Simulation summary

Compound & Symmetry & Case & Functional & Remark & Result & measured \\
\hline
GeSn2N4 & #11 & +1% equibiaxial strain in (001) & PBE & - & electron effective mass 0.10 m_e & - \\
Ca2FeNbO6 & #123 & - & PBEsol & - & heat of formation -2.58 eV per atom & - \\
V3AgO6 & #3 & - & PBE+U & - & atomic volume 14.8 A^3/atom & - \\
Y2AlN3 & P-3m1 & at 8 GPa & GLLB-SC & - & electron effective mass 0.34 m_e & - \\
Ni3Cu3Sn2 & #25 & at a pressure of 2 GPa & PBE & - & a 4.294 Å; b lattice parameter 5.410 Å; c-axis lattice parameter 4.653 Å; theoretical density 9.282 g/cc; nearest-neighbor distance averaged over all atoms 2.603 Å; shortest Sn–neighbor distance in the first coordination shell 2.655 Å & - \\
Zr3Si5C8 & P-4 & +1.5% biaxial strain in the (100) plane, other dimensions held & PBE & - & orientationally averaged effective hole mass (harmonic average) 0.765 m_e & - \\
cesium strontium iodide (CsSrI3) & #221 & - & PBE & - & heat of formation -1.76 eV per atom & - \\
Si2CGe & #156 & +2% equibiaxial strain in (0001) & GFN1-xTB (tight binding) & - & atomic volume 18.1 A^3/atom & - \\
Sr4As2O & #139 & - & SevenNet-0 (machine-learned potential) & - & c44 14.11 GPa; polycrystalline Poisson's ratio ν (Hill average) 0.302; isotropic aggregate VP 3.908 km s⁻¹; transverse sound velocity vt of the polycrystalline aggregate 2.081 km s⁻¹; Debye temperature ΘD from the average sound velocity 227.9 K & - \\
WMo2HfTe8 & #6 & - & rSCAN & - & DOS near EF (about ±0.4 eV) 0.384 states/eV per atom & - \\
FeCoMnNi & #47 & uniaxial strain ∥ [100]: +2%, transverse dimensions constant & revTPSS & - & DOS near EF (about ±0.2 eV) 1.293 states/eV per atom; mean carrier speed at the Fermi energy 2.679 10⁵ m/s; spin polarization ratio near the Fermi energy 26.87 %; highest spin moment of any atom 1.938 μB & - \\
Cd2ZnTe3 & #8 & - & Stillinger-Weber (force field) & - & incompressibility 46 GPa & - \\
tetragonal tin monophosphide & - & -2% equibiaxial strain in (001) & PBE & - & softest optical mode frequency at q = 0 (negative if unstable) 221.0 cm-1 & - \\
Sn2GeSeTe2 & #11 & - & PBE0@PBE & doubtful: the step to a band edge, which was taken from another method's bands, may not hold here & computed lowest direct band-gap energy E_dir 0.871 eV & - \\
ZnCdGaIn3O8 & #160 & - & r2SCAN+D3(BJ) & - & atomic volume 12.6 A^3/atom & - \\
Sn6SiO8 & #186 & - & HSE06@PBE & - & computed band gap 2.61 eV & - \\
Rb2PtSi2 & P-3m1 & - & PBE & - & softest optical mode frequency at q = 0 (negative if unstable) 13.29 cm-1 & - \\
nickel monosilicide (NiSi) & #59 & at a pressure of 12 GPa & PBEsol & - & softest optical mode frequency at q = 0 (negative if unstable) 187.8 cm-1 & - \\
SbAlPAs & #156 & - & PET-MAD-S 1.6+D3(BJ) (machine-learned potential) & doubtful: the cell is unstable against strain in DFT & c11 106.5 GPa; c12 37.51 GPa; c13 6.12 GPa; c33 41.88 GPa; c44 -6.20 GPa & - \\
half-Heusler NiMnSb & - & - & LDA & - & atomic volume 15.8 A^3/atom & volume = 17.35 Å³/atom (diffraction) \\
GaAl2AsSb2 & Imm2 & - & PBEsol & without LO-TO splitting & highest optical phonon frequency at Γ 346 cm-1 & - \\
orthorhombic silicon(IV) selenide & - & +1.5% equibiaxial strain in (001) & r2SCAN+rVV10 & - & atomic volume 28.7 A^3/atom & unstrained SiSe2 (Ibam): volume = 28.25 Å³/atom (diffraction) \\
low quartz (silicon dioxide) & - & - & PBEsol+D3(BJ) & doubtful & orientationally averaged effective hole mass (harmonic average) 3.149 m_e & - \\
CoPtAl2 & #10 & applied [100]–[010] shear of +2.25% & LDA & - & DOS near EF (about ±0.4 eV) 0.431 states/eV per atom & - \\
Ba2TiMoO6 & #225 & - & HSE06 & - & computed band gap 0.00 eV & - \\
Hf4CN3 & #12 & relaxed from C2/m polymorph 1 & r²SCAN & - & heat of formation -1.84 eV per atom & - \\
VSnS4 & #10 & +3% equibiaxial strain in (100) & rVV10 & - & magnetic moment per atom 0.13 μB/atom & - \\
VO2 & P21/c & - & PBE & - & theoretical density 4.862 g/cc; nearest-neighbor distance averaged over all atoms 1.943 Å; a 4.799 Å; b lattice parameter 4.836 Å; c-axis lattice parameter 4.982 Å; β angle of the conventional unit cell 101.5 deg & density = 4.65 g/cm³, a = 5.355, b = 4.525, c = 5.382 Å (monoclinic M1, single crystal, 300 K, single-crystal XRD, on the paper's own axes) \\
SnPtS4 & #10 & - & PBE+D3(BJ) & - & mean distance between the tin site and the 6 closest atoms 2.568 Å & - \\
NaCaLaI6 & #149 & - & PBEsol & - & orientationally averaged effective hole mass (harmonic average) 0.753 m_e & - \\
SrZrSe3 & P63/mmc & at 1.5 GPa & r²SCAN & - & ΔV/V0 -3.334 % & - \\
Ge2Bi2Te5 & #8 & -1.6% equibiaxial strain in (001) & PBEsol & - & atomic volume 30.6 A^3/atom & - \\